compound & space group & system & expt. & functional & remark & calculated band gap [eV] \\
\hline
trigonal Hf$_3$Ta$_2$WN$_6$ & P3m1, trigonal & +3% uniaxial strain along [11-20] & - & LDA & - & 0.0 \\
rhombohedral titanium diselenide & R3m, rhombohedral & - & TiSe2 (1T, normal (undistorted) phase, P-3m1): band gap = 0.08 eV (single crystal, ARPES) & PBEsol+DMFT & - & 0.0 \\
FeTeMoO6 & P21212 & - & - & GW (G0W0 from r²SCAN) & not the ground state & 1.3 \\
triclinic C$_{16}$H$_4$Cl$_4$N$_4$ & P$\bar{1}$, triclinic & at 4 GPa & - & DSH & - & 2.8 \\
rhombohedral iron diboride & R$\bar{3}$m, rhombohedral & - & - & r2SCAN & - & 0.0 \\
tetragonal Ni$_8$B$_3$C & P422, tetragonal & - & - & MS-B86bl & - & 0.0 \\
tetragonal Ti$_3$Mo$_5$ & P4/mmm, tetragonal & -2.4% biaxial strain in the (110) plane & - & HSE06 & - & 0.0 \\
trigonal Ti$_2$Si$_2$MoC$_5$ & P3m1, trigonal & - & - & HSE06 & - & 0.0 \\
monoclinic Rb$_4$ZnCdGeSn & Cm, monoclinic & on the lattice of Rb4ZnCdPbSn & - & HSE06 & - & 0.5 \\
monoclinic tristrontium tungstate & C2/m, monoclinic & - & - & PBEsol & - & 2.9 \\
monoclinic Ga$_2$Al$_4$P$_3$As$_3$ & Cm, monoclinic & - & - & HSE06 & - & 2.0 \\
hexagonal Fe$_6$AlGe & P$\bar{6}$m2, hexagonal & spins ferromagnetic & - & WC & - & 0.0 \\
tetragonal Rb$_2$CuAuCl$_2$Br$_4$ & I4/mmm, tetragonal & - & - & HLE17 & - & 0.6 \\
Zr3Cr2Cu & Cmmm & - & - & r2SCAN & - & 0.0 \\
orthorhombic Rh$_6$Zn$_3$Al$_2$Ga & Cmmm, orthorhombic & - & - & HSE12 & - & 0.0 \\
gray arsenic & R$\bar{3}$m, rhombohedral & +4.5% uniaxial strain along [11-20], other dimensions held & unstrained As (grey amorphous): band gap = 1.2 eV (300 K) & r²SCAN+rVV10 & - & 0.0 \\
PdCrS4 & P2/m & - & - & r²SCAN+rVV10 & - & 0.0 \\
tetragonal Y$_4$Ag$_3$Zn & P4/mmm, tetragonal & -1% biaxial strain in the (001) plane & - & LDA & - & 0.0 \\
monoclinic B$_4$N$_2$PSb & Cm, monoclinic & -2% biaxial strain in the (100) plane & - & rev-vdW-DF2 & - & 0.0 \\
ZnMoO4 & I41/a & - & ZnMoO4 (P2/c): optical gap = 3.17 eV (at an unstated temperature, by optical absorption, on a powder of microcrystals) & HSE06 & - & 3.1 \\
orthorhombic MgHg$_2$Zn$_2$Te$_5$ & Imm2, orthorhombic & - & - & PBEsol & - & 0.3 \\
tetragonal cesium strontium bromide & P4/mbm, tetragonal & - & - & r2SCAN & - & 5.1 \\
monoclinic AlIn$_2$GaP$_3$Sb & Pm, monoclinic & +1.6% biaxial strain in the (001) plane, other dimensions held & - & B3LYP & - & 1.4 \\
Rb4KI5 & Immm & - & - & LDA & - & 3.6 \\